Benchmark for Pd(IO3)2 (Pbca)

Volume: calculated: r²SCAN+D4 14.66 Å³/atom; optB88-vdW 14.74 Å³/atom; vdW-DF3-opt2 14.36 Å³/atom; hybrid DFT (HSE06) 16.33 Å³/atom; vdW-DF2 16.41 Å³/atom; PBE0 16.2 Å³/atom; DFT (PBE) 17.47 Å³/atom; rev-vdW-DF2 14.58 Å³/atom; DFT (LDA) 13.33 Å³/atom; DFT (PBEsol) 14.38 Å³/atom; DFT (r2SCAN) 15.21 Å³/atom; B3LYP 17.85 Å³/atom; MS2 15.67 Å³/atom; LAK 15.69 Å³/atom | expt.: 14.76 Å³/atom (293 K, diffraction)